First-principles data

Q: What does rev-vdW-DF2 give for alpha-iron tetraphosphide?
A: The V/N is 14.4 Å^3/atom.
When FeP4 (C2221) is measured, the volume is 14.13 Å³/atom (diffraction).

Task: estimate the PBE0 result for NaLuS₂ (sodium lutetium sulfide) (R3̄m, no. 166).
Answer: V/N 21.8 Å^3/atom
Experimentally, NaLuS2 (R-3m) has a volume of 21.49 Å³/atom (293 K, diffraction).